Computed values

## 6H-SiC (space group P6₃mc), -1% biaxial strain in the (10-10) plane
r2SCAN results
remark: without LO-TO splitting
top optical phonon: 977 cm⁻¹
experiment: unstrained SiC (3-layer polytype, F-43m): highest zone-centre phonon = 795 cm⁻¹ (Raman)

## RbLiH2Cl4 (space group I422)
SevenNet-0 (machine-learned potential) results
energy of formation: -1.14 eV per atom

## tetragonal BiAlO₃ (space group P4mm), at 20 GPa
CAM-B3LYP results
calculated band gap: 5.72 eV

## triclinic Cd₅STeSe₃ (space group P1)
HSE06 results
density: 5.415 g/cm³
mean distance to the nearest neighbour: 2.626 Å
lattice constant a: 6.177 Å
lattice constant b: 7.554 Å
lattice constant c: 7.562 Å
mean distance from Te to its 4 nearest neighbours: 2.815 Å

## AlIn3NP2As (space group Pm)
SOGGA11 results
energy of formation: -0.13 eV per atom

## cubic Ti₃NbC (space group Pm-3m)
r2SCAN+SOC results
volume: 15.0 Å³ per atom

## triclinic ordered As₂Se₀.₅S₀.₅ (space group P-1)
r2SCAN+rVV10 results
remark: doubtful: the gap is so narrow that the bands may be inverted
mean electron mass: 0.18 electron masses

## monoclinic InAl₄As₂Sb₃ (space group Cm)
r2SCAN results
mean electron mass: 0.27 electron masses